First-principles data

rutile-type F2Zn by GGA-PBEsol => bulk modulus 110 GPa; vs experiment: bulk modulus = 105 GPa
B2 OsTi by AM05 => energy of formation -0.68 eV/atom
IrSe2 (Pnma, no. 62), geometry optimized with r2SCAN by HSE06 with spin-orbit coupling => calculated least direct gap 0.96 eV
Ga2GeNa2S6 (Fdd2, no. 43) by GGA-PBE => calculated band gap 2.57 eV; vs experiment: band gap = 3.29 eV (orthorhombic)
rocksalt BaS (Fm-3m, no. 225) by LAK => elastic constant C33 99.4 GPa, elastic constant C44 20.1 GPa, elastic constant C66 20.1 GPa
1T-GeI2 by SCAN => lattice constant a 4.250 Å, lattice constant c 7.093 Å; vs experiment: a = 4.249, c = 6.833 Å (hexagonal, single crystal)
O3ScTb (Pnma, no. 62), geometry optimized with r2SCAN by B3LYP (remark: 4f levels left out) => calculated band gap 6.59 eV; vs experiment: O3ScTb (Pnma): optical gap = 5.61 eV (extrapolated as a direct edge, at an unstated temperature, by spectroscopic ellipsometry, on a film)
GeRh (Pnma, no. 62) by optB88-vdW => energy of formation -0.50 eV/atom; vs experiment: formation enthalpy = -110 kJ/mol (by direct synthesis calorimetry)
rocksalt OU by BEEF-vdW => net moment 1.11 μB/atom
LiH (Fm-3m) by RPBE => energy of formation -0.35 eV/atom; vs experiment: formation enthalpy = -21.34 kcal/mol (NaCl type)
GaZr2 (I4/mcm, no. 140) by revPBE => net moment 0.00 μB/atom
B2 IrAl (Pm-3m) by GGA-PBE => lattice constant a 3.016 Å; vs experiment: a = 2.985 Å (B2)
NiPS3 (C2/m) by BEEF-vdW (remark: in its own antiferromagnetic order) => net moment 0.00 μB/atom
delafossite CuInO2 by RPBE => highest phonon at Γ with LO-TO splitting 639 cm⁻¹
9R-BaRuO3 (R-3m) by RPBE => calculated band gap 0.00 eV
HoO4V (I4_1/amd, no. 141) by SCAN => bulk modulus 149 GPa; vs experiment: bulk modulus = 143 GPa (powder, high-pressure X-ray diffraction in argon)
alpha-OSn by optB86b-vdW => volume 17.7 Å³/atom; vs experiment: volume = 17.46 Å³/atom (diffraction)
AlB2-type B2Mn (P6/mmm, no. 191) by HSE => Debye temperature 901 K; vs experiment: Debye temperature = 630 K (calorimetric, low-temperature heat capacity)
CsCl-type GaRu by r2SCAN+D3 => volume 13.3 Å³/atom; vs experiment: volume = 13.64 Å³/atom (diffraction)
GdFeO3 (Pnma) by GGA-PBE => isotropic shear modulus 68.2 GPa, isotropic Young's modulus 180 GPa, isotropic Poisson's ratio 0.318, elastic constant C11 251 GPa, elastic constant C12 135 GPa, elastic constant C13 123 GPa
gupeiite (Fe3Si) by HSE => spin moment of Fe 3.00 μB; vs experiment: ordered moment = 2.15 μB (Cu2MnAl type, for Fe, Fe II site)
cubic O7P2Si (Pa-3, no. 205) by r2SCANh (remark: the highest of several) => LO phonon at Γ 1367 cm⁻¹
CeK2O8P2 (I4_1/amd, no. 141) by r2SCAN+rVV10 => lattice constant a 6.841 Å, lattice constant c 17.618 Å; vs experiment: a = 7.032, c = 16.68 Å (diffraction)
CrB-type SiY (Cmcm, no. 63) by BLYP => energy of formation -0.72 eV/atom; vs experiment: formation enthalpy = -135 kJ/mol (298 K)